DFT (PBEsol) run on La3Au3Sb4 in I-43d, P_Sb center, on 1 of 16 sublattice sites finished: calculated widest gap near the Fermi level = 0.587 eV, calculated gap between filled and empty levels = 0.587 eV; vs measured: undoped La3Au3Sb4 (I-43d): band gap 0.15 eV (polycrystal, optical reflectivity)
DFT (PBEsol) run on YPdAs in P63mc finished: calculated band gap = 0.00 eV
mTASK run on Ca2Co3O8 in C2/m, Fe_Co center (site 1 of 2), on 1 of 6 sublattice sites finished: density of states within about 0.4 eV of the Fermi level = 0.221 states/eV per atom, spin polarisation near the Fermi level = -36.48 %, net spin moment of the cell = 22.99 μB, largest spin moment on one atom = 3.281 μB
r2SCAN meta-GGA run on Y4N2Te3 in C2/m, (010) surface plane, 6.1 Å thick layer finished: electron affinity = 3.22 eV